Calculated properties

orthorhombic AlSeCl [Pmmn] by HSE06+D3 => calculated smallest direct gap 2.327 eV
AgAu5In2 [Pmm2] by r²SCAN-L (remark: doubtful: it includes the strain energy of another functional's geometry) => formation energy -0.12 eV per atom
rhombohedral La<sub>2</sub>PbI<sub>2</sub> [R-3m], +1% biaxial strain in the (001) plane, other dimensions held by r²SCAN+D3(BJ) => calculated band gap 0.56 eV
MgNbNi2 [Fm-3m] by r²SCAN => longitudinal speed of sound in a polycrystal 5.805 km/s, transverse speed of sound in a polycrystal 2.886 km/s, elastic Debye temperature 401.2 K
tetragonal Ti<sub>5</sub>RuFe<sub>4</sub> [P4/mmm], +2.4% uniaxial strain along [110] by r²SCAN => density of states within about 0.2 eV of the Fermi level 0.206 states/eV per atom, energy relative to the unstrained cell 5.743 meV/atom, uniaxial stress, positive in tension 6.225 GPa
MgCo2O3 [C2/m] by rigid-ion Morse (force field) => lowest optical phonon at the zone centre (negative if imaginary) 153.4 cm⁻¹
tetragonal Cu<sub>5</sub>Pd [P4/mmm] by r²SCAN => bulk modulus 166 GPa
orthorhombic WV<sub>3</sub>O<sub>8</sub> [Cmmm], -1% biaxial strain in the (001) plane by r²SCAN => magnetic moment 0.42 μB per atom
trigonal CS<sub>2</sub> (carbon disulphide) [P-3m1] by HSE06 => calculated band gap 0.00 eV
orthorhombic LiScTe<sub>2</sub> [Pnnm] by r²SCAN => energy relative to the P-3m1 order 39.54 meV/atom
orthorhombic Sn<sub>4</sub>Ge<sub>3</sub>Si<sub>3</sub> [Imm2], -4.5% biaxial strain in the (001) plane, other dimensions held by GFN1-xTB (tight binding) => energy relative to the unstrained cell 56.62 meV/atom, mean in-plane stress, positive in tension -8.306 GPa
KH2PO3Se [Cm] by PBEsol => electron effective mass 0.43 electron masses
wurtz-kesterite Ag<sub>2</sub>ZnSiS<sub>4</sub>, -1.5% uniaxial strain along [010] by r²SCAN => calculated band gap 2.24 eV; vs expt.: unstrained Ag2ZnSiS4 (Pc): optical gap = 3.28 eV
CoNi5Te8 [F-43m] by SevenNet-l3i5 (machine-learned potential) => shear modulus (Hill average) 20.04 GPa, Young's modulus (Hill average) 55.97 GPa, elastic constant C11 123.9 GPa, elastic constant C12 73.47 GPa, elastic constant C44 17.19 GPa, Poisson's ratio (Hill average) 0.397
trigonal Fe<sub>5</sub>Si [P-3m1] by PBEsol => lowest optical phonon at the zone centre (negative if imaginary) 199.5 cm⁻¹
Sc3Hf2ZrRu3Ir3 [Imm2], -1.5% biaxial strain in the (010) plane by PBEsol => density of states within about 0.4 eV of the Fermi level 0.320 states/eV per atom, energy relative to the unstrained cell 8.027 meV/atom, mean in-plane stress, positive in tension -5.382 GPa
monoclinic Zr<sub>4</sub>PSe<sub>5</sub> [C2/m], +1.6% biaxial strain in the (001) plane by PBEsol => density of states within about 0.2 eV of the Fermi level 0.349 states/eV per atom, energy relative to the unstrained cell 5.509 meV/atom, mean in-plane stress, positive in tension 2.431 GPa
trigonal BS (boron monosulfide) [P-3m1] by HSE06+D3(BJ) => calculated smallest direct gap 4.333 eV, median energy of the optical transitions 8.392 eV
orthorhombic NaLi<sub>3</sub>ZrSe<sub>2</sub>S<sub>2</sub> [Cmm2] by r²SCAN+SOC (remark: doubtful) => hole mass (harmonic mean over directions) 1.634 m_e
rhombohedral Ge<sub>3</sub>Sn<sub>4</sub> [R3c] by TM => calculated band gap 0.00 eV
orthorhombic Ag<sub>3</sub>CuRu<sub>2</sub> [Amm2] by CHGNet 0.3.0 (machine-learned potential) => volume 15.9 Å³ per atom
monoclinic MnSnS<sub>3</sub> [P2<sub>1</sub>/m], spins alternating (010) planes by r²SCAN+rVV10 => magnetic moment 0.00 μB per atom
monoclinic H<sub>4</sub>CuO<sub>2</sub>F<sub>2</sub> [C2/m] by HSE12s (remark: doubtful: the result may have an error that comes from the set-up or the analysis) => onset of strong absorption (10 per μm) 10.18 eV, reflectance at 589 nm 2.965 %, refractive index at 589 nm 1.416, refractive index at 193 nm 1.475; vs expt.: refractive index = 1.54 (at 589 nm, greatest principal value)
C4H6AuF6N2P [Pa-3], +2% uniaxial strain along [110] by rVV10 => uniaxial stress, positive in tension 0.342 GPa